DFT results

[r2SCAN+rVV10] Sb8Te [C2/m, No. 12]: volume = 31 Å³ per atom
[r2SCAN meta-GGA] SiP [P4/m]: volume = 25 Å³ per atom [experiment: SiP (Cmc21): volume 20.64 Å³/atom (293 K, diffraction)]
[r2SCAN meta-GGA] Hf3Zn3N [Fd-3m, No. 227]: volume = 15 Å³ per atom
[HSEsol] Cs23AlTh12Se36 [Cm, No. 8]: volume = 37 Å³ per atom